PBEsol gives ScIn2N3 in P3m1 (-1% biaxial strain in the (0001) plane) an E(ε) − E(0) of 2.657 meV per atom and an average in-plane stress (σxx + σyy)/2 (tensile > 0) of -2.801 GPa.
SevenNet-l3i5 (machine-learned potential) predicts that Cl5FTiZr in I4mm (remark: not the ground state; doubtful: the cell and its end members may not have kept one structure) has an enthalpy of mixing ΔH_mix from the Fm-3m end members ZrTiF6 and ZrTiCl6 of 45.18 meV per atom.
r²SCAN-L gives HgPd3 in I4/mmm a DOS near EF (about ±0.2 eV) of 0.787 states/eV per atom and a Fermi velocity averaged over the Fermi surface of 3.064 10⁵ m/s.
GAM predicts that Al6As4GaN3 in R3m has a volume per atom of 17.9 Å3/atom.
Measurements on KO (Cmce) find a volume of 19.10 Å³/atom (diffraction). r²SCAN+D4 gives KO in C2/m a volume per atom of 19.2 Å3/atom.
PBEsol+D3 gives Br6LiRbTe in P312 (remark: doubtful: it relaxed to a cell whose proportions differ from the given one's by over 8%) a volume per atom of 32.9 Å3/atom.
r²SCAN+SOC gives Ga7NP3Sb3 in R3m (in the unit cell of Ga7NP3As3) a DOS near EF (about ±0.4 eV) of 0.102 states/eV per atom.
PET-MAD-S 1.6 (machine-learned potential) gives ordered Hg0.75Zn0.25Te in I-42m (remark: without LO-TO splitting) a highest-frequency Γ mode without LO–TO splitting of 172 cm^-1.